First-principles data

Task: estimate the PET-OMat-S+D3(BJ) (machine-learned potential) result for S4 Sn1 Zr1 (P-3m1) (m/n superlattice, m = 2, n = 2).
Answer: V/N 22 Å³/atom

Q: What does vdW-DF-C09 give for Hf1 Mo1 Si1 (Ima2)?
A: The V/N is 16 Å³/atom.

Q: What does PBEsol give for rock-salt TaC (Fm-3m) (+1.6% biaxial strain in the (110) plane)?
A: The V/N is 11 Å³/atom.
Measurements on unstrained TaC (Fm-3m) find a volume of 11.04 Å³/atom (diffraction).

Task: estimate the r²SCAN result for Cl6 Mg1 Sb1 Tl1 (P312).
Answer: V/N 31 Å³/atom

Task: estimate the HSE06 result for F6 Hf1 Hg1 (R-3).
Answer: V/N 20 Å³/atom

Q: What does PBEsol give for Ag1 Pd2 Sn1 (P4/mmm)?
A: The V/N is 17 Å³/atom.

Q: What does HISS give for As2 Ba1 Cu2 (P4/nmm)?
A: The V/N is 20 Å³/atom.

Task: estimate the r2SCAN-L result for Al1 As1 B2 P2 (I-4m2).
Answer: V/N 15 Å³/atom

Task: estimate the optB88-vdW result for Ca1 Sn1 Zn1 (P63/mmc).
Answer: V/N 25 Å³/atom
In the lab, Ca1 Sn1 Zn1 (P63mc) shows a volume of 23.86 Å³/atom (diffraction).

Q: What does r²SCAN give for Co1 Ga1 La2 (R3m)?
A: The V/N is 25 Å³/atom.

Q: What does TM give for Rh1 Ru3 Sn8 (P422)?
A: The V/N is 19 Å³/atom.

Task: estimate the r²SCAN result for tungsten diarsenide (WAs2) (P-6m2).
Answer: V/N 19 Å³/atom

Q: What does PET-OMat-S+D3(BJ) (machine-learned potential) give for Na2 Pd1 S2 (Immm)?
A: The V/N is 19 Å³/atom.

Q: What does PET-MAD-S 1.6 (machine-learned potential) give for Rb3 Sc3 Se5 Te1 (Cm)?
A: The V/N is 29 Å³/atom.

Task: estimate the HSE06 result for Ge1 Sb1 Zr1 (P4/nmm) (uniaxially strained by +2% along [001]).
Answer: V/N 21 Å³/atom

Q: What does HSE12s+SOC give for LuSc5N6 (P-3m1)?
A: The V/N is 12 Å³/atom.

Q: What does SevenNet-l3i5 (machine-learned potential) give for Nb2 Ta1 (C2/m)?
A: The V/N is 18 Å³/atom.

Q: What does optB86b-vdW give for Pb4 S2 Sn1 Te3 (Cm)?
A: The V/N is 30 Å³/atom.

Q: What does optPBE-vdW give for As1 Bi3 Nb3 Ta1 (Pmm2) (uniaxially strained by -2.4% along [010])?
A: The V/N is 22 Å³/atom.

Task: estimate the r²SCAN result for ordered NbAs0.125P0.875 (Cmm2) (under biaxial strain of +0.8% in the (010) plane).
Answer: V/N 16 Å³/atom

Q: What does r2SCAN+rVV10 give for Nb2VMn3 (P4/mmm) (+2% biaxial strain in the (110) plane)?
A: The V/N is 14 Å³/atom.

Task: estimate the PBEsol result for Bi2 Ge1 K2 Sn1 (P3m1).
Answer: V/N 36 Å³/atom

Task: estimate the r2SCAN+D3(BJ) result for CaSn2Sb (P4/mmm).
Answer: V/N 26 Å³/atom

Task: estimate the PBEsol result for Mo2 Ni1 Rh1 (Pmmm).
Answer: V/N 14 Å³/atom